Lattice constant a: calculated and measured

elpasolite (K2NaAlF6)
- experiment: 8.122 Å (cubic elpasolite)
- experiment: 8.119 Å (cubic Fm3m elpasolite, X-ray diffraction)
- experiment: 8.116 Å (diffraction)
- calculated, DFT (PBE): 8.257 Å
- calculated, DFT (r2SCAN): 8.068 Å
- calculated, DFT (PBEsol): 8.118 Å

YFe2Si2 (I4/mmm)
- experiment: 3.91 Å (powder)
- calculated, DFT (r2SCAN): 3.955 Å
- calculated, DFT (PBEsol): 3.918 Å

GdCo2Si2 (I4/mmm)
- experiment: 3.911 Å (tetragonal ThCr2Si2 type, powder X-ray diffraction)
- calculated, DFT (PBEsol): 3.839 Å
- calculated, DFT (PBE): 3.895 Å

scheelite-type KReO4
- experiment: 5.676 Å (295 K, neutron powder diffraction)
- calculated, DFT (r2SCAN): 5.697 Å

Li3AlH6 (R-3)
- experiment: 8.071 Å (diffraction)
- calculated, DFT (PBEsol): 7.943 Å
- calculated, DFT (r2SCAN): 7.96 Å

NbSiAs (P4/nmm)
- experiment: 3.491 Å (diffraction)
- calculated, DFT (r2SCAN): 3.503 Å
- calculated, DFT (PBE): 3.509 Å
- calculated, DFT (PBEsol): 3.475 Å

skutterudite CoSb3
- experiment: 9.032 Å (powder, 300 K, synchrotron X-ray diffraction)
- experiment: 9.035 Å (skutterudite, 298 K)
- calculated, hybrid DFT (HSE06): 9.006 Å
- calculated, PBE0: 9.003 Å
- calculated, DFT (r2SCAN): 9.052 Å

Fe2TiO4 (Fd-3m)
- experiment: 8.5 Å (ulvospinel, inverse spinel, approximate)
- calculated, DFT (PBEsol): 8.394 Å
- calculated, DFT (r2SCAN): 8.453 Å
- calculated, DFT (PBE): 8.524 Å

SrCuTeF (P4/nmm)
- experiment: 4.247 Å (diffraction cell quoted from ICSD entry 183708)
- calculated, DFT (PBEsol): 4.202 Å
- calculated, DFT (r2SCAN): 4.24 Å

Zr6CoAl2 (P-62m)
- experiment: 7.93 Å (β1-K2UF6 type, X-ray powder diffraction)
- calculated, DFT (PBEsol): 7.852 Å

LiCu3TiSe4 (P-43m)
- experiment: 5.712 Å (single crystal, 293 K, single-crystal X-ray diffraction)
- calculated, hybrid DFT (HSE06): 5.752 Å

BaCdSbF (P4/nmm)
- experiment: 4.579 Å (200 K, diffraction)
- calculated, DFT (r2SCAN): 4.617 Å
- calculated, DFT (PBE): 4.637 Å
- calculated, DFT-LDA: 4.519 Å